DFT results

We ran PBE0@PBE on rutile GeO2 [P42/mnm] (+2.25% shear strain between [100] and [001]) and found that its theoretical band gap Eg is 4.17 eV. Experimentally, unstrained GeO2 (rutile, P42/mnm) has a band gap of 4.68 eV (10 K, optical absorption).
When a sheet of SnGeO4 (-0.8% uniaxial strain along a shortest lattice vector) is calculated with DFT-HSE06, the theoretical band gap Eg is 4.76 eV.
When Hf2IrSi8Ti5 [Pm, monoclinic] is calculated with PET-OMat-S (machine-learned potential), the bulk modulus K is 152 GPa.
We ran PBE+D3(BJ) on ordered GaTe0.25Se0.75 [P3m1, trigonal] and found that its average volume per atom is 25.9 Å³/atom.
When HfW [Cmmm] is calculated with DFT-PBE, the polycrystalline shear wave velocity is 1.919 km s⁻¹ and the Debye temperature ΘD from the average sound velocity is 243.4 K.
We ran DFT-r2SCAN on Ge3Si3N8 [R3] (remark: doubtful) and found that its direction-averaged hole mass mh (harmonic mean) is 1.496 m_0.
We ran DFT-r2SCAN on AsBrNi2 [P-4m2, tetragonal] and found that its formation enthalpy is -0.05 eV/atom.
When CdO2Sn [P4mm, tetragonal] is calculated with vdW-DF-C09, the average volume per atom is 16.7 Å³/atom.
We ran MACE-MPA-0 (machine-learned potential) on Al2CaLaO6 [Fm-3m, cubic] and found that its speed of sound (longitudinal, polycrystalline) is 7.441 km s⁻¹, its polycrystalline shear wave velocity is 3.845 km s⁻¹ and its Debye temperature ΘD from the average sound velocity is 578.0 K.
When a 2D slab of GaS2Tl (in-plane εxx = εyy = -1%) is calculated with DFT (LDA) (remark: without LO-TO splitting), the top zone-centre optical mode is 332 cm^-1.
When MoSe4Zr [P-6m2, hexagonal] (-2% biaxial strain parallel to (0001)) is calculated with DFT (LDA), the energy relative to the unstrained structure is 10.71 meV per atom and the half-trace of the in-plane stress tensor (compression negative) is -4.058 GPa.
We ran PET-OMat-S (machine-learned potential) on N5TiW4 [I4/m, tetragonal] (external pressure of 3 GPa) and found that its average volume per atom is 10.2 Å³/atom.
We ran DFT-PBE on NiAs-type MnSe (+2% biaxial strain parallel to (0001)) (remark: without LO-TO splitting) and found that its top zone-centre optical mode is 188 cm^-1.
When CsPbClBr2 [P4/mmm] is calculated with MACE-MPA-0+D3(BJ) (machine-learned potential), the shear modulus (VRH average) is 9.20 GPa, the Hill-averaged Young's modulus is 24.24 GPa, the elastic stiffness coefficient c11 is 48.87 GPa, the elastic stiffness coefficient c12 is 7.15 GPa, the elastic stiffness coefficient c13 is 8.75 GPa and the elastic stiffness coefficient c33 is 51.83 GPa.
We ran DFT-PBEsol on CoNiO4Pd2 [P2/m, monoclinic] (-3% axial strain in the [001] direction) and found that its electronic DOS in a window of about ±0.2 eV centered on the Fermi energy is 0.518 states/eV per atom, its spin polarization near the Fermi level is 53.64 %, its largest on-site spin moment is 0.622 μ_B, its energy relative to the unstrained structure is 9.661 meV per atom and its tension-positive uniaxial stress is -9.561 GPa.
We ran PET-OMat-S (machine-learned potential) on Fe5Ni2Pt3 [P4/mmm, tetragonal] (+1.5% axial strain in the [100] direction) and found that its energy relative to the unstrained structure is 1.495 meV per atom and its tension-positive uniaxial stress is 1.683 GPa.
We ran DFT-PBEsol on Ba2AlTaO6 [P4/mmm] and found that its formation enthalpy is -3.06 eV/atom.
When Ba2O6ScTa [Pmm2, orthorhombic] (+3% axial strain in the [100] direction) is calculated with DFT-PBE, the theoretical band gap Eg is 1.18 eV. Experimentally, unstrained Ba2O6ScTa (Fm-3m) has a band gap of 4.66 eV (powder, diffuse reflectance).
When ordered Sn0.5Si0.5O2 [R-3m, rhombohedral] is calculated with rigid-ion Morse (force field) (remark: without LO-TO splitting), the top zone-centre optical mode is 1047 cm^-1.
When GeBi2Sb2I2 [R-3m] is calculated with DFT-HSE06, the theoretical lowest direct bandgap is 0.429 eV.
When Al2C3Hf5 [R-3m, rhombohedral] (external pressure of 4 GPa) is calculated with DFT-r2SCAN, the electronic DOS in a window of about ±0.2 eV centered on the Fermi energy is 0.256 states/eV per atom.
When Al2CuMn [P4/mmm, tetragonal] is calculated with DFT-PBE, the net spin moment is 0.54 μB per atom.
We ran rev-vdW-DF2 on GePbSSe [Pm, monoclinic] (+1.2% biaxial strain parallel to (001)) and found that its a-axis length is 4.436 Å, its b-axis lattice constant is 4.089 Å, its cell parameter along the c axis is 11.29 Å, its density is 6.337 g cm⁻³, its average distance from each atom to its closest neighbor is 2.645 Å and its minimum first-shell coordination distance d_min of Se is 2.604 Å.
When a sheet of Zr2SSe3 is calculated with PW91, the theoretical band gap Eg is 0.40 eV.
We ran PBE+D3(BJ) on CuAu-ordered GaAlN2 [P-4m2] and found that its average electron effective mass is 0.25 m_0.
When MoWS4 [P-6m2] (-1% biaxial strain in the (0001) plane) is calculated with PET-OMat-S+D3(BJ) (machine-learned potential), the average volume per atom is 17.3 Å³/atom.
When AlCr4CuS8 [F-43m, cubic] (external pressure of 4 GPa) is calculated with DFT-PBE, the electronic DOS in a window of about ±0.4 eV centered on the Fermi energy is 0.098 states/eV per atom, the spin polarization near the Fermi level is 28.92 % and the largest on-site spin moment is 2.921 μ_B. As measured, AlCr4CuS8 (F-43m) at ambient pressure has an ordered moment of 2.2 μB (for Cr, 2 K, powder neutron diffraction).
When B8CrMo [C2/m, monoclinic] (using the CrMnB8 cell parameters) is calculated with DFT (LDA), the theoretical band gap Eg is 0.00 eV.
When Co2FeNi [P4/mmm, tetragonal] (+2% axial strain in the [100] direction) is calculated with MEAM (force field), the energy relative to the unstrained structure is 2.423 meV per atom and the tension-positive uniaxial stress is 3.470 GPa.
When CNZr2 [Fmmm, orthorhombic] is calculated with LDA (VWN), the electronic DOS in a window of about ±0.4 eV centered on the Fermi energy is 0.236 states/eV per atom.
We ran WC on Se4Ta [P4/mcc, tetragonal] and found that its electronic DOS in a window of about ±0.2 eV centered on the Fermi energy is 0.254 states/eV per atom.
We ran DFT-PBE on AlFe2V [Fm-3m, cubic] (+2% biaxial (110) strain at constant perpendicular cell length) (remark: without LO-TO splitting) and found that its top zone-centre optical mode is 361 cm^-1.